Crystal  Space group  System  Method  Remark  Result  expt.
Be1 Mg1 Se2(110) surface  No. 122  t_film = 6.0 Å  HSE06 hybrid DFT  -  mean distance to the nearest neighbour 2.252 Å; distance between the film's outermost nuclei 4.500 Å; shortest distance between two atoms 2.128 Å  -
MgCd5ZnTe7  R3m  Se substituting for Te (site 5 of 7), 1 in 21  r2SCAN meta-GGA  -  lattice constant a 4.566 Å; lattice constant c 78.45 Å; mean distance from the doped site to its 4 nearest neighbours 2.665 Å; change in volume per atom -0.996 %  -
Sc5Bi  Cmmm  (010) surface, 13.9 Å film  HISS  -  theoretical band gap 0.00 eV  -
Al1 As3 In6 P4  No. 8  neutral missing In atom (V_In) (site 5 of 6), simulation box of 42 atoms  vdW-DF-C09  doubtful  net spin moment of the cell 0.949 μB  -
germanium dioxide (GeO2)  No. 40  -  HSE06 hybrid DFT  -  theoretical widest gap near the Fermi level 5.748 eV; theoretical gap between filled and empty levels 5.748 eV  GeO2 (rutile, P42/mnm): band gap = 4.6 eV (single crystal, spectroscopic ellipsometry)
ordered WSe1.5Te0.5  No. 156  -  r2SCAN+rVV10  -  theoretical widest gap near the Fermi level 0.621 eV; theoretical gap between filled and empty levels 0.621 eV  -
Mo4 Pt4 Ru4 Ta1 W3  No. 71  -  HSE06 hybrid DFT  -  theoretical band gap 0.00 eV  -
N7 Nb2 Ta2 Ti3  No. 8  neutral missing Ta atom (V_Ta) (site 1 of 2), simulation box of 42 atoms  r2SCAN+D3(BJ)-ATM  -  density of states within about 0.4 eV of the Fermi level 0.420 states/eV per atom  -
SnTiPtSe6  P312  -  rev-vdW-DF2  -  formation energy -0.55 eV per atom  -
Ba1 Ir2(001) surface  No. 212  t_film = 10.0 Å  r2SCAN meta-GGA  -  mean distance to the nearest neighbour 2.643 Å; distance between the film's outermost nuclei 8.717 Å; shortest distance between two atoms 2.348 Å  -
SnSiGe2Se8  C2  -  DFT (PBEsol)  -  hole mass (harmonic mean over directions) 0.460 m_e; shear modulus (Hill average) 10.49 GPa; Young's modulus (Hill average) 26.25 GPa; highest zone-centre vibration of the computed cell 428.1 cm⁻¹; energy of mixing from SnGe3Se8 and SnSi3Se8 in the C2 structure 0.945 meV/atom; Poisson's ratio (Hill average) 0.251  -
Pt1 Ti5 Zn2  No. 139  -  HISS  -  theoretical band gap 0.00 eV  -
AA-stacked graphite (carbon)  -  nanosheet, layer count 1  DFT (PBEsol)  doubtful  work function 4.30 eV  C (P63/mmc): work function = 4.8 eV (film, 7 layers, Kelvin probe force microscopy in ultra-high vacuum)
In2 La6 N1(111) surface  No. 225  t_film = 11.6 Å  r2SCAN meta-GGA  -  work function 3.00 eV  -
Ba3 Pd4 Zn4  No. 217  -  DFT (PBEsol)  without LO-TO splitting  highest zone-center phonon frequency 229 cm⁻¹  -
Br2 Cl2 I2 Rb2 Te1  No. 12  -  DFT-LDA  -  shear modulus (Hill average) 9.44 GPa; Young's modulus (Hill average) 25.16 GPa; energy of mixing from Rb2TeBr4I2 and Rb2TeCl4I2 in the I4/m structure -1.031 meV/atom; Poisson's ratio (Hill average) 0.333; longitudinal speed of sound in a polycrystal 2.869 km/s; transverse speed of sound in a polycrystal 1.435 km/s  -
Cu2 Ga2 Mg1 Sc1(11-20) surface  No. 164  t_film = 8.5 Å  r2SCAN+D3(BJ)  -  theoretical band gap 0.00 eV  -
P1 Pt6 Y2  No. 166  -  HSE03  -  density of states within about 0.2 eV of the Fermi level 0.288 states/eV per atom  -
Au2 Ba1 Sn1  No. 194  -  TM  doubtful: it includes the strain energy of another functional's geometry  formation energy -0.52 eV per atom  -
potassium hexafluoroosmate(V) (KOsF6)  No. 148  (11-20) slab, t_film = 11.3 Å  vdW-DF-C09  -  largest spin moment on one atom 1.960 μB  -
CuGa3Al2O8  Imm2  -  HSE06 hybrid DFT  -  theoretical gap between filled and empty levels 1.152 eV  -
Br6 K2 V1(111) surface  No. 225  t_film = 5.9 Å  BEEF-vdW  -  density of states within about 0.2 eV of the Fermi level 0.611 states/eV per atom; spin polarisation near the Fermi level 100 %; largest spin moment on one atom 1.102 μB  -
Co3Zn  P-6m2  (11-20) surface, 3.8 Å film  r2SCAN+rVV10  doubtful: it includes the strain energy of another functional's geometry  surface energy 2.39 J/m²  -
Ga3 Pt1 Zr4  No. 25  Pd-on-Pt substitution (Pd_Pt), substituted fraction x = 1/4  HSE06 hybrid DFT  -  substitution energy 0.99 eV  -